Simulation summary

Al2 Ga1 In1 N4 [P4̄m2] was studied in GGA-PBE, where its Debye temperature ΘD from the average sound velocity equals 615.3 K.

Within r²SCAN, Co1 Nb1 Ru2 [P4/mmm] is found to have a Debye temperature ΘD from the average sound velocity of 479.8 K.

Al3 As2 P1 [Imm2] was studied in GFN1-xTB (tight binding), where its Debye temperature ΘD from the average sound velocity equals 367.6 K.

Al1 Ga1 P2 [P3m1] was studied in LDA, where its Debye temperature ΘD from the average sound velocity equals 469.0 K.

Within GGA-PBEsol, Ga2 In1 O6 Sc1 [P3̄m1] is found to have a Debye temperature ΘD from the average sound velocity of 553.6 K.

La1 O6 Sb2 Sc1 [R3m] was studied in GGA-PBE, where its Debye temperature ΘD from the average sound velocity equals 242.2 K.

As4 B3 Ga1 [P3m1] was studied in GGA-PBEsol, where its Debye temperature ΘD from the average sound velocity equals 502.7 K.

wurtzite AlAs [P6₃mc] was studied in r²SCAN, where its Debye temperature ΘD from the average sound velocity equals 402.0 K. In the lab, AlAs (cubic, F-43m) shows a Debye temperature of 417 K (300 K).

Al2 In1 N3 [P3m1] was studied in GGA-PBE, where its Debye temperature ΘD from the average sound velocity equals 609.1 K.

Al6 N1 P5 [C222] was studied in GFN1-xTB (tight binding), where its Debye temperature ΘD from the average sound velocity equals 486.9 K.

Within GGA-PBE, Co [Fm-3m] is found to have a Debye temperature ΘD from the average sound velocity of 499.8 K. Measurements on it find a Debye temperature of 410 K (cubic).

Within r²SCAN, Ga1 N3 Y2 [I4/mmm] is found to have a Debye temperature ΘD from the average sound velocity of 593.5 K.

Within r²SCAN, rocksalt AlN is found to have a Debye temperature ΘD from the average sound velocity of 1223 K. In experiments on AlN (P63mc), the Debye temperature is 967 K (from elastic constants, from the measured elastic constants of Gerlich).

Al5 As2 P2 Sb1 [I4̄m2] was studied in LDA, where its Debye temperature ΘD from the average sound velocity equals 399.7 K.

As4 Mn1 [P1̄] was studied in PET-OMat-S (machine-learned potential), where its Debye temperature ΘD from the average sound velocity equals 380.4 K.

Al6 As1 Sb5 [Cm] was studied in PET-MAD-S 1.6 (machine-learned potential), where its Debye temperature ΘD from the average sound velocity equals 287.5 K.